First-principles data

We ran r2SCAN+rVV10 on triclinic AsCdGePSn (P1, No. 1) and found that its theoretical density is 5.72 g cm⁻³, its signed distance to the hull of all other phases (positive above) is 83 meV per atom and its energy of cohesion is 3.14 eV per atom.
When Cd4GeSe6 (Cc) is measured, the volume is 26.27 Å³/atom (293 K, diffraction). We ran r2SCAN+rVV10 on monoclinic Cd4GeSe6 (Cc, No. 9) and found that its volume per atom is 26.4 A^3/atom.
In experiments on BaO4W (I41/a), the refractive index is 1.84 (tetragonal, at 1064 nm). When tetragonal BaO4W is calculated with r2SCAN0, of the electrons alone, at long wavelengths, the birefringence is 0.002 and the real part of the refractive index is 1.754.
We ran r2SCAN on tetragonal HfN2Zr (P4/mmm, No. 123) and found that its volume per atom is 11.8 A^3/atom.
When the (331) surface of Mg3ZnTe4 (P-43m) is calculated with r2SCAN, the surface formation energy is 0.45 J/m2.
We ran r2SCAN+rVV10 on orthorhombic Ni4Pd5 (Immm, No. 71) and found that its total magnetic moment per atom is 0.58 Bohr magnetons per atom.
We ran r2SCAN on tetragonal Hf3InTc2 (P4/mmm, No. 123) and found that its bulk modulus is 150 GPa.
We ran r2SCAN on Fe2CrAl (Fm-3m) and found that its theoretical density is 6.59 g cm⁻³, its signed distance to the hull of all other phases (positive above) is 174 meV per atom, its energy of cohesion is 4.10 eV per atom and its D(EF) is 0.61 per eV per atom.
When orthorhombic BeKO4P (Pna21, No. 33) is calculated with at 0 K, r2SCAN, the largest clamped electro-optic coefficient is 0.85 pm/V, the maximum clamped EO figure of merit n³r/εr (εr in the field direction) is 0.46 pm/V and the clamped n³r along the optimal direction is 3.17 pm/V.
When Ca3Al3SbSi2O14 (P321) is calculated with HSE06, the calculated E_gap is 6.00 eV.
When orthorhombic Ga2GeN4Zn (Pmn21, No. 31) is calculated with HSE06, the formation energy is -0.41 eV per atom.
We ran r2SCAN on the (11-2) surface of monoclinic Bi2MgMnO6 (P21/c, No. 14) (remark: may be polar) and found that its surface formation energy is 1.14 J/m2.
In the lab, CuLiO (I4/mmm) shows a volume of 11.50 Å³/atom (diffraction). When tetragonal CuLiO (I4/mmm, No. 139) is calculated with r2SCAN, the volume per atom is 11.2 A^3/atom.
When monoclinic Cs4Sn2Te7 (C2/c, No. 15) is calculated with r2SCAN+rVV10, the aa component of the lattice thermal conductivity tensor at 300 K (BTE with r2SCAN force constants) is 0.24 W m-1 K-1, the phonon thermal conductivity along b at 300 K from r²SCAN Boltzmann transport calculations is 0.39 W m-1 K-1, the lattice contribution to the c-axis thermal conductivity at 300 K from Boltzmann transport theory at the r2SCAN level is 0.29 W m-1 K-1, the thermal-conductivity-weighted median phonon mean free path at 300 K from r2SCAN BTE calculations is 9.0 nm, the isotopically pure average lattice thermal conductivity at 300 K (r2SCAN, BTE) is 0.31 W m-1 K-1 and the τ_4ph⁻¹/τ_tot⁻¹ for heat-carrying modes (r2SCAN-BTE, T = 300 K) is 13.0 %.
When A15 AuTi3 is calculated with G0W0 from r2SCAN, the hot-electron lifetime at 2 eV (G0W0) is 3.4 fs, the G0W0 electron inelastic mean free path at 2 eV is 0.8 nm, the G0W0 electron inelastic mean free path at 5 eV is 0.4 nm, the G0W0 quasiparticle lifetime of holes 2 eV below the Fermi level is 2.1 fs and the hole λ_inel (2 eV, G₀W₀) is 0.8 nm.
We ran r2SCAN on orthorhombic Li5S4Y (Immm, No. 71) and found that its theoretical density is 2.26 g cm⁻³, its signed distance to the hull of all other phases (positive above) is 44 meV per atom and its energy of cohesion is 4.09 eV per atom.
When LuBiO3 (R3c) is calculated with r2SCAN, the bulk modulus is 59 GPa.
When Ag2HgSI2 (Cmc21) is calculated with r2SCAN, the shear modulus is 6 GPa and the Young's modulus is 17 GPa.
We ran r2SCAN on Zr5VSb2 (I4/mcm) and found that its energy width of the hyperbolic regime is 0.00 eV, its C* is 3, its color coordinate L* is 76, its colour coordinate a* is 2, its CIE b* is 3 and its minimum plasma frequency over polarization directions is 1.98 eV.
When the (110) surface of orthorhombic LiO4PbTl (Imma, No. 74) is calculated with r2SCAN, the ionisation energy is 6.23 eV.
We ran r2SCAN on tetragonal In2S8Zn5 (I-4m2, No. 119) and found that its formation energy is -0.89 eV per atom.
We ran r2SCAN+U on garnet-type Al2Ge3Mn3O12 and found that its volume per atom is 10.5 A^3/atom.
When the (131) surface of monoclinic Na3O6SbZn2 (C2/m, No. 12) is calculated with r2SCAN, the surface formation energy is 0.82 J/m2.
When double perovskite CaO6Sr2U is calculated with r2SCAN, the theoretical density is 5.98 g cm⁻³, the signed distance to the hull of all other phases (positive above) is -18 meV per atom and the energy of cohesion is 6.21 eV per atom.